| Crystal | Space group | System | Method | Remark | Calculated smallest direct gap [eV] | lab value |
|---|---|---|---|---|---|---|
| Al₃Ga₂InSb₆ | #6 | - | r²SCAN | - | 0.870 | - |
| zinc-blende CuCl | - | +1.5% uniaxial strain along [110] | GW (G0W0 from PBE) | - | 1.430 | unstrained CuCl (F-43m): band gap = 3.4 eV (direct) |
| ordered GaP₀.₅Sb₀.₅ | #115 | +2% biaxial strain in the (001) plane | GW (G0W0 from PBE) | - | 0.681 | - |
| Cs4CdPb3Br12 | Im-3m | +2.4% biaxial strain in the (001) plane, other dimensions held | PBEsol | - | 2.303 | - |
| ordered Ta₀.₂₅Nb₀.₇₅N | #5 | - | PBEsol | - | 0.644 | - |
| HfO₂ | #137 | - | r²SCAN | - | 4.872 | HfO2 (monoclinic, P21/c): smallest direct gap = 5.61 eV (powder, 300 K, diffuse reflectance) |
| Ga₂CS | #156 | on the lattice of Al2CS | HSE06 | - | 2.611 | - |
| Ba2BiTaO6 | C2/m | - | HSE06 | - | 3.532 | Ba2BiTaO6 (R-3): band gap = 3.2 eV (film, 40 nm, optical absorption) |
| SiO₂ | #182 | at 2 GPa | PBE | - | 5.605 | SiO2 (P42/mnm) at ambient pressure: optical gap = 8.75 eV (single crystal, 290 K, optical absorption threshold) |
| ZnMg₂O₃ | #71 | +1.5% biaxial strain in the (001) plane | PBE0@PBE | - | 5.690 | - |
| ordered Mg₀.₅Cd₀.₅Te | #122 | - | PBEsol+D3 | - | 1.702 | - |
| ScGe2SbTe5 | P3m1 | +1% uniaxial strain along [1-100] | LDA | - | 0.412 | - |
| ordered W₀.₅Mo₀.₅Se₂ | #51 | +3% biaxial strain in the (100) plane, other dimensions held | GFN1-xTB (tight binding) | - | 1.228 | unstrained W0.5Mo0.5Se2 (alloy, P63/mmc): smallest direct gap = 1.6 eV (80 K, reflectance) |
| hexagonal LiO | #194 | +0.8% uniaxial strain along [11-20] | HSE06@PBE | - | 4.233 | unstrained LiO (P63/mmc): optical gap = 3.0 eV (powder, 295 K, UV/Vis diffuse reflectance) |
| Ti₄CaSrSn₂O₁₂ | #139 | - | LDA | - | 1.451 | - |
| MoWS₂Se₂ | #6 | - | HSE06@PBE | - | 1.618 | MoWS2Se2 (alloy, P63/mmc): optical gap = 1.74 eV (nanostructure, UV-Vis absorbance) |
| ordered Mg₀.₇₅Zn₀.₂₅O | #221 | - | PBE0 | - | 5.656 | - |
| alpha-V2O5 | Pmmn | - | PBE0 | - | 4.333 | smallest direct gap = 2.3 eV (powder, diffuse reflectance) |
| Nb₂SrO₆ | #123 | +0.75% biaxial strain in the (001) plane | HSE06@PBE | - | 4.038 | unstrained Nb2SrO6 (P21/c): band gap = 4.18 eV (powder, UV-vis diffuse reflectance absorption edge) |
| TiZrPb₂O₆ | #38 | - | PBEsol | - | 2.218 | - |
| Ga2AlSbAs2 | P3m1 | - | HSEsol | - | 0.426 | - |
| ordered Mg₀.₇₅Cd₀.₂₅O | #221 | at 4.5 GPa | HSE06@PBE | - | 5.022 | - |
| PtK₂Cl₆ | #225 | on the lattice of K2PtBr6 | RPBE | - | 2.038 | - |
| cubic LaAlO3 | Pm-3m | -4.5% uniaxial strain along [111], other dimensions held | HSE06 | - | 4.812 | unstrained LaAlO3 (perovskite, R-3c): band gap = 5.6 eV |
| In₂ScY₃N₆ | #47 | +3% biaxial strain in the (001) plane | PBEsol | doubtful: the gap is so narrow that the bands may be crossed or inverted | 0.128 | - |
| B₄PAs₂Sb | #25 | - | PBE0@PBE | - | 2.095 | - |
| TaOCl₃ | #136 | at 1.5 GPa | rev-vdW-DF2 | - | 3.031 | - |
| Ga6AlP2As5 | R3m | - | SCAN | doubtful: the cell isn't fully relaxed | 1.064 | - |
| NiAs-type BaO | - | +1% biaxial strain in the (0001) plane, other dimensions held | GW (G0W0 from PBEsol) | - | 3.732 | unstrained BaO (NaCl type, Fm-3m): smallest direct gap = 3.98 eV (single crystal, 2 K, direct gap at X point) |
| 4H-SiC | - | started as P63mc (form 1) | r2SCANh | - | 4.423 | SiC (3C, F-43m): smallest direct gap = 5.8 eV (X5v-X1c critical point transition, assigned with band calculation, reflectivity) |
| ZnTe | #186 | - | HSE06@PBE | - | 2.215 | ZnTe (zinc blende, F-43m): band gap = 2.25 eV |
| calcite-type ScBO₃ | - | - | PBEsol | - | 4.231 | - |